Mn₂AlB₂ MAB phase (under uniaxial strain of -1% in the [100] direction) was studied in HSE, where its DOS within ~0.2 eV of E_F equals 0.110 states/eV per atom, its spin polarisation near the Fermi level equals 99.50 %, its largest local magnetic moment (spin contribution) equals 0.623 Bohr magnetons, its strain energy equals 1.339 meV/atom and its tension-positive uniaxial stress equals -4.700 GPa. Experimentally, unstrained Mn2AlB2 (Cmmm) has an ordered moment of 0.71 μB (for Mn, 1.6 K, neutron powder diffraction).
TaO (R3̄m) was studied in vdW-DF3-opt1, where its DOS within ~0.2 eV of E_F equals 0.426 states/eV per atom and its mean Fermi velocity ⟨v_F⟩ equals 7.812 10⁵ m/s.
TaNbN (P4/nmm) was studied in TPSS, where its DOS within ~0.2 eV of E_F equals 0.597 states/eV per atom.
Sc2IrCu (Fm-3m) (+2.4% biaxial strain in the (110) plane, other dimensions held) was studied in r²SCAN, where its DOS within ~0.2 eV of E_F equals 0.584 states/eV per atom, its mean Fermi velocity ⟨v_F⟩ equals 4.975 10⁵ m/s, its strain energy equals 17.10 meV/atom and its average in-plane stress (tensile positive) equals 6.447 GPa.
CaAgGa₂Si (Imm2) was studied in r²SCAN, where its DOS within ~0.2 eV of E_F equals 0.201 states/eV per atom, its free-carrier plasma energy averaged over all directions equals 4.758 eV and its directionally averaged resistivity–mean free path product equals 20.26 10⁻¹⁶ Ω m².
Within GGA-PBEsol, NbMo₂Pt (P4/mmm) is found to have a DOS within ~0.2 eV of E_F of 1.005 states/eV per atom, a mean Fermi velocity ⟨v_F⟩ of 5.189 10⁵ m/s, an arithmetic mean of the Voigt and Reuss shear moduli of 76.17 GPa, a VRH-averaged elastic modulus E of 208.2 GPa, a stiffness matrix element C11 of 315.9 GPa and a stiffness matrix element C12 of 259.5 GPa.
LaCo₂Si (R3̄m) was studied in rVV10, where its DOS within ~0.2 eV of E_F equals 0.962 states/eV per atom and its mean Fermi velocity ⟨v_F⟩ equals 2.298 10⁵ m/s.
Within WC, TiTa₃C₂ (P3m1) is found to have a DOS within ~0.2 eV of E_F of 0.598 states/eV per atom.
Within r²SCAN-L, Sn₃Se₄Te₂ (P3̄m1) (under uniaxial strain of +1.6% in the [112̄0] direction, other dimensions fixed) is found to have a DOS within ~0.2 eV of E_F of 0.140 states/eV per atom.
Zr₂Hf₃Ir (R3̄m) was studied in mBEEF, where its DOS within ~0.2 eV of E_F equals 0.947 states/eV per atom.
Within r²SCAN, Mo2GaC MAX phase (P63/mmc) is found to have a DOS within ~0.2 eV of E_F of 0.537 states/eV per atom.
NbSi₃CGe₃ (Pmm2) was studied in HLE17, where its DOS within ~0.2 eV of E_F equals 0.439 states/eV per atom.
La₂NiCu (Amm2) was studied in LDA, where its DOS within ~0.2 eV of E_F equals 0.988 states/eV per atom and its mean Fermi velocity ⟨v_F⟩ equals 2.839 10⁵ m/s.
Within HSE, MnFe₂In (Fm3̄m) is found to have a DOS within ~0.2 eV of E_F of 0.422 states/eV per atom, a spin polarisation near the Fermi level of -24.42 % and a largest local magnetic moment (spin contribution) of 4.082 Bohr magnetons.
HfMoSi₂C₄ (P3m1) ((0001) in-plane biaxial strain of -1%) was studied in r²SCAN (remark: doubtful: the average over energy may be far from the value at the Fermi level itself, and can even change the other way), where its DOS within ~0.2 eV of E_F equals 0.391 states/eV per atom.
Zr2SbS (R3m) was studied in LDA, where its DOS within ~0.2 eV of E_F equals 0.610 states/eV per atom and its mean Fermi velocity ⟨v_F⟩ equals 4.741 10⁵ m/s.